Simulation summary

r2SCAN+rVV10 predicts that K3Pr3US8 in R-3m has a minimum U–S interatomic distance of 2.73 Å, a minimum Pr–S interatomic distance of 2.87 Å and a minimum K–S interatomic distance of 3.20 Å.

DFT-r2SCAN predicts that BaPd2P4 in I4/mmm has a CIELAB lightness L* of 67, an a* (CIELAB colour) of -2, a CIE b* of 11 and a CIELAB chroma C* of 11.

DFT-r2SCAN predicts that Sr5Ge3 in I4/mcm has an average volume per atom of 32.9 Å³ per atom. Experiment gives it a volume of 32.61 Å³/atom (298 K, diffraction).

DFT-r2SCAN predicts that Th3In5 in Cmcm (remark: metallic, and in good metals electrons carry most of the heat) has a K/G of 2.32, a longitudinal sound velocity vL of 3.60 km/s, a transverse acoustic velocity of 1.88 km/s, a vm of 2.11 km/s, a Debye temperature of 207 K and a κL,min of 0.45 W/(m K).

DFT-r2SCAN predicts that La3Ni3Ga in Cmcm has an unscreened plasma energy of the conduction electrons of 2.74 eV, a minimum unscreened ħω_p over polarizations of 2.38 eV, a lowest bulk plasmon energy of 12.18 eV, a plasmonic quality factor −ε1/ε2 at 633 nm of 0.17, a solar absorptance of an opaque sample of 38 % and a luminous transmittance of a 10 nm thick film of 22 %.

DFT-r2SCAN predicts that NaLa(SeO4)2 in P-1 has a minimum Se–O interatomic distance of 1.64 Å, a minimum La–O interatomic distance of 2.41 Å and a minimum Na–O interatomic distance of 2.42 Å.

DFT-r2SCAN predicts that lead sesquioxide in Pnma has a splitting of the top two valence bands of 0.00 eV.

DFT-r2SCAN predicts that Zr2ON2 in P1 has an electron density-of-states effective mass of 0.68 mₑ, a conduction band effective density of states Nc at 300 K of 1.4e+19 per cm³, an energy separation between the two lowest conduction bands of 0.66 eV, a hole effective mass of 2.8 mₑ, a valence band DOS mass of 4.7 mₑ and a NV (300 K) of 2.5e+20 per cm³.

DFT-r2SCAN gives Cu6GaSi in Pmm2 a volume-normalised absorption cross-section of a small spherical particle in water over 400–700 nm of 22 μm²/μm³ and a volume-normalised absorption cross-section of a small spherical particle in water over 700–1350 nm of 2.0 μm²/μm³.

DFT-r2SCAN gives TaNbRh2 in P4/mmm a mean Bader basin volume V_Bader of Ta of 14.0 Å3, a mean Bader basin volume V_Bader of Nb of 13.4 Å3 and a mean Bader basin volume V_Bader of Rh of 17.5 Å3.

DFT-r2SCAN predicts that MgCuAgAl in F-43m has a bulk modulus K of 98 GPa.

r2SCAN+rVV10 predicts that Ca4Sb3 in I-43d has a minimum Ca–Sb interatomic distance of 3.17 Å.